Simulation summary

We ran DFT (PBE) on the (110) surface of TiO2(B) (space group C2/m) (3.6 Å film) and found that its ionization potential (IP) is 7.36 eV. When TiO2 (P42/mnm) is measured, the ionisation energy is 8 eV ((110) face).

We ran HSE06@PBE on the (0001) surface of lutetium(III) sulfide (space group R-3c, rhombohedral) (6.0 Å film) and found that its ionization potential (IP) is 5.40 eV.

We ran DFT (PBEsol) on the (010) surface of Al2InGa3Sb6 (space group Cm, monoclinic) (13.1 Å film) and found that its ionization potential (IP) is 4.62 eV.

We ran hybrid DFT (HSE06) on an ultrathin sheet of platinum ditelluride and found that its ionization potential (IP) is 5.12 eV.

When the (11-20) surface of GaAlAsSb (space group R3m, rhombohedral) (8.5 Å film) is calculated with AM05, the ionization potential (IP) is 4.77 eV.

When the (010) surface of MgCdHgTe3 (space group Imm2, orthorhombic) (9.2 Å film) is calculated with DFT (r2SCAN), the ionization potential (IP) is 5.55 eV.

When the (100) surface of GeSiN2O (space group P2_1, monoclinic) (9.6 Å film) is calculated with PBE0@PBE, the ionization potential (IP) is 8.14 eV.

We ran RPBE on the (100) surface of zirconium oxide (space group Pca2_1, orthorhombic) (13.3 Å film) and found that its ionization potential (IP) is 6.90 eV.